Calculated properties

Crystal; Space group; System; Theory; Remark; Result; observed
V₅MnFe₄; P4/mmm, #123; under biaxial strain of +3% in the (001) plane; CHGNet 0.3.0 (machine-learned potential); -; "energy relative to the unstrained cell 10.51 meV/atom; mean in-plane stress, positive in tension 4.441 GPa"; -
C15H7Cl2N4O2; P21/c; at 2 GPa; OFR2; -; mean electron effective mass 0.75 m_e; -
CuSO₄; I4̄, #82; cell parameters taken from AgSO₄; GW (G0W0@HSE06); doubtful: the cells may be in different spin or electronic states, so their differences needn't come from the stated change; theoretical band gap 5.98 eV; -
ScCr₄C₄; I4/m, #87; uniaxial ε_[110] = +1%, ε⊥ = 0; PBEsol; -; "density of states within about 0.2 eV of the Fermi level 0.755 states/eV per atom; energy relative to the unstrained cell 0.747 meV/atom; uniaxial stress, positive in tension 3.266 GPa"; -
NbNi₂Fe; P4/mmm, #123; -; HSE06; -; theoretical band gap 0.00 eV; -
C₅H₄Br₂OS₂; C2/c, #15; at 3 GPa; HSE06+D3(BJ); -; theoretical band gap 3.28 eV; -
TiNbBi; P4/nmm, #129; -; PET-OMat-S (machine-learned potential); without LO-TO splitting; highest zone-center phonon frequency 237 cm-1; -
BaCrV2O8; P-3m1; -; PET-OMat-S (machine-learned potential); -; "elastic constant C44 10.56 GPa; Poisson's ratio (Hill average) 0.351; longitudinal speed of sound in a polycrystal 4.955 km/s; transverse speed of sound in a polycrystal 2.372 km/s; elastic Debye temperature 315.9 K"; -
TiAg₃; I4/mmm, #139; -; TM; -; "density of states within about 0.2 eV of the Fermi level 0.669 states/eV per atom; mean Fermi velocity 3.178 10⁵ m/s; spin polarisation near the Fermi level 20.05 %; largest spin moment on one atom 0.512 μB"; -
Hf₃Ta₂SbN₆; P3m1, #156; -; PBEsol; -; "density 12.89 g/cm³; mean distance to the nearest neighbour 2.202 Å; lattice constant a 3.068 Å; lattice constant c 17.44 Å; mean distance from the Sb site to its 6 nearest neighbours 2.723 Å"; -
rock-salt GaTe; Fm3̄m, #225; +1% [110] uniaxial strain; LDA; -; volume 24.5 Å³/atom; unstrained GaTe (C2/m): volume 29.94 Å³/atom (diffraction)
NbWMo₂; Fm3̄m, #225; cell parameters taken from NbWCr₂; revTPSS; doubtful; mean Fermi velocity 7.414 10⁵ m/s; -
Sc4In3N7; I4/mmm; I4/mmm order with 38% unlike pairs; PET-OMat-S+D3(BJ) (machine-learned potential); -; volume 11.9 Å³/atom; -
2H-InAgO₂; -; -; r2SCAN-L; -; theoretical band gap 0.57 eV; InAgO2 (3-layer polytype, R-3m): band gap 2.1 eV (powder, diffuse reflectance)
Sr₄SnGeO₈; Cmmm, #65; -; PBEsol; -; mean electron effective mass 0.37 m_e; -
C₄H₁₂Br₄FeAs; F4̄3m, #216; at 3 GPa; r2SCAN+D3(BJ); -; volume 12.6 Å³/atom; -